DFT results

At the LDA level, tetragonal strontium titanium oxide shows a theoretical band gap Eg of 1.94 eV. Experimentally, SrTiO3 (I4/mcm) has a band gap of 3.26 eV (perovskite, single crystal, 3 K, optical absorption).

At the PBEsol level, Si3Ge2Sn in Cm (remark: doubtful: the gap is so narrow that the bands may be crossed or inverted) shows a theoretical band gap Eg of 0.14 eV.

According to LDA, Al1 Ir1 Mn1 Ta1 in F-43m, cubic has a theoretical band gap Eg of 0.00 eV.

According to PBE, MoTaV2O8 in Cm has a theoretical band gap Eg of 0.00 eV.